crystal; space group; case; experiment; method; result
Sn3TiS7Se; P3m1; -2.4% uniaxial strain along [1-100], other dimensions held; -; PBE+D3(BJ); "mean distance to the nearest neighbour 2.523 Å; shortest distance from S to its first shell of neighbours 2.403 Å; longest distance from S to its first shell of neighbours 2.565 Å"
Te2GeO6; P2_1/c; -; volume 14.81 Å³/atom (293 K, diffraction); CHGNet 0.3.0 (machine-learned potential); volume 15.7 Å³ per atom